## IrMg₆Pd₂ in P3̄m1
PET-OMAD-S (machine-learned potential) results
lowest zone-center optical phonon frequency (negative if imaginary): 60.42 cm⁻¹

## Ba₆MgS₈Zn in R32
MACE-MPA-0 (machine-learned potential) results
isotropic shear modulus μ (Hill approximation): 20.37 GPa
aggregate Young's modulus Y (VRH): 51.76 GPa
elastic stiffness c11: 70.93 GPa
elastic stiffness c12: 24.76 GPa
elastic stiffness c13: 22.14 GPa
elastic stiffness c33: 59.77 GPa

## CdSeSn in P3m1
LDA results
elastic stiffness c13: 46.96 GPa
elastic stiffness c33: 83.02 GPa
elastic stiffness c44: 31.86 GPa
polycrystalline Poisson's ratio ν (Hill average): 0.321
longitudinal wave velocity of the polycrystalline aggregate: 3.394 km/s
transverse wave speed cT in a polycrystalline solid: 1.743 km/s

## Al₃Fe₄GaGe₄ in I4mm
r²SCAN results
remark: without LO-TO splitting
highest-frequency Γ mode without LO–TO splitting: 371 cm⁻¹

## AuPt₂ in P3̄m1
PET-OMAD-S (machine-learned potential) results
remark: without LO-TO splitting
highest-frequency Γ mode without LO–TO splitting: 155 cm⁻¹

## CdMg₃Te₄ in P4̄3m
BLYP results
lowest zone-center optical phonon frequency (negative if imaginary): 49.79 cm⁻¹

## CdMg₂Te₄Zn in Pm
HSE results
remark: doubtful: it includes the strain energy of another functional's geometry
excess enthalpy over a mechanical mixture of Pmn21 MgCdTe₂ and Pmn21 MgZnTe₂: 3.221 meV/atom

## Cs₂MoO₂S₂ in C2/c, -2.4% isotropic strain within the (001) plane
r2SCAN+D3(BJ) results
volume: 27.1 Å3/atom

## Ba₂GaPt in R3m
GGA-PBEsol results
elastic stiffness c33: 15.79 GPa
elastic stiffness c44: 2.97 GPa
polycrystalline Poisson's ratio ν (Hill average): 0.335
longitudinal wave velocity of the polycrystalline aggregate: 2.091 km/s
transverse wave speed cT in a polycrystalline solid: 1.041 km/s
Debye temperature ΘD from the average sound velocity: 104.8 K

## Ge₃S₃SnTe in Pm
GLLB-SC results
me*: 1.04 m0

## Fe₂Si in P3̄m1, +1% isotropic strain within the (0001) plane
GGA-PBEsol results
perpendicular strain ε⊥ along the (0001) normal: -0.581 %

## CNNa in Pnma
r2SCAN+D4 results
ε(0): 2.7
observed: CNNa (Fm-3m): static permittivity = 7.55 (293 K, at 100 kHz)

## CuHg2AlSe2S2 in Fmm2
PET-OMAD-S (machine-learned potential) results
isotropic shear modulus μ (Hill approximation): 20.14 GPa
aggregate Young's modulus Y (VRH): 54.66 GPa
highest Γ-point phonon frequency of the simulation cell: 393.2 cm⁻¹
excess enthalpy over a mechanical mixture of I4̄2m CuHg₂AlS₄ and I4̄2m CuHg₂AlSe₄: 6.310 meV/atom
polycrystalline Poisson's ratio ν (Hill average): 0.357
longitudinal wave velocity of the polycrystalline aggregate: 3.750 km/s

## I₄InK₂Na in P2/m
r²SCAN results
cell parameter a: 8.461 Å
cell parameter along the b axis: 4.888 Å
unit-cell edge length c: 8.547 Å
volumetric mass density: 3.601 g/cm^3
average nearest-neighbor distance: 3.406 Å
β (conventional cell): 109.3 degrees

## ZrS2 in R-3m, -3% biaxial strain in the (0001) plane
evGW0@r2SCAN results
calculated energy gap: 1.51 eV
observed: unstrained ZrS2 (P-3m1): band gap = 1.78 eV (single crystal, optical absorption)

## WGeSi in F222
LAK results
N(E) within ~0.2 eV of EF: 0.336 states/eV per atom

## BaPdTe2 in I-4m2
GGA-PBEsol results
Debye temperature ΘD from the average sound velocity: 187.1 K

## Sn2Ge4Se2TeS3 in Cm
GGA-PBEsol results
volumetric mass density: 5.523 g/cm^3
average nearest-neighbor distance: 2.641 Å
cell parameter a: 21.21 Å
cell parameter along the b axis: 3.973 Å
unit-cell edge length c: 6.811 Å
β (conventional cell): 107.7 degrees

## LaO₃Sc in P6₃/mmc
SevenNet-0 (machine-learned potential) results
ΔHf: -3.52 eV per atom

## MgO₃Zn₂ in I4/mmm, +0.8% isotropic strain within the (001) plane
rigid-ion Morse (force field) results
strain energy per atom: 1.199 meV/atom
average of the two in-plane principal stresses (tension taken as positive): 2.555 GPa

## Ba₄SeTe₃ in Pmmm
BLYP results
remark: doubtful: it includes the strain energy of another functional's geometry
ΔHf: -1.97 eV per atom

## AgNi₄Zr in F4̄3m
r²SCAN results
remark: without LO-TO splitting
highest-frequency Γ mode without LO–TO splitting: 362 cm⁻¹

## As₃In₅O₂S in Pmm2
SevenNet-l3i5 (machine-learned potential) results
volume: 27.3 Å3/atom

## As₂S₅SeSn₃ in P1, under biaxial strain of +1% in the (010) plane, other dimensions fixed
GGA-PBEsol results
average nearest-neighbor distance: 2.461 Å
shortest center-to-vertex distance in the As coordination polyhedron: 2.277 Å
longest As–neighbour distance in the first coordination sphere: 2.461 Å

## MnP-type GeNi
HSE results
remark: without LO-TO splitting
highest-frequency Γ mode without LO–TO splitting: 277 cm⁻¹

## Pt2GeSi in Pmn21
LDA results
remark: doubtful: it includes the strain energy of another functional's geometry
ΔHf: -0.59 eV per atom

## BrClH₂K₄ in P2/m, +1.5% isotropic strain within the (001) plane
GGA-PBEsol results
strain energy per atom: 0.982 meV/atom
average of the two in-plane principal stresses (tension taken as positive): 0.371 GPa

## NTaV in P31m
GGA-PBEsol results
B0: 291 GPa

## MoS₃SeSn in C2/m, with the lattice vectors of ZrSnS₃Se
LDA results
N(E) within ~0.4 eV of EF: 0.605 states/eV per atom

## Al₈P₅Sb₃ in Pm, with the lattice vectors of Ga₈P₅Sb₃
r²SCAN results
lowest zone-center optical phonon frequency (negative if imaginary): 46.51 cm⁻¹

## CsH₆InLiRb in P3m1, under biaxial strain of +1.6% in the (0001) plane, other dimensions fixed
GGA-PBEsol results
lowest zone-center optical phonon frequency (negative if imaginary): 42.29 cm⁻¹
⟨ε∞⟩: 3.704
static refractive index n(0) averaged over directions: 1.925
signed birefringence (nε − nω): 0.077

## HgLaMg₂Zn in Cmcm
HSE results
N(E) within ~0.4 eV of EF: 0.614 states/eV per atom
highest Γ-point phonon frequency of the simulation cell: 255.7 cm⁻¹